| Formula | Symmetry | Functional | Calculated E_g [eV] | measured |
|---|---|---|---|---|
| monoclinic KYGeS4 | P21, monoclinic | r2SCAN+rVV10 | 2.80 | band gap = 3.15 eV |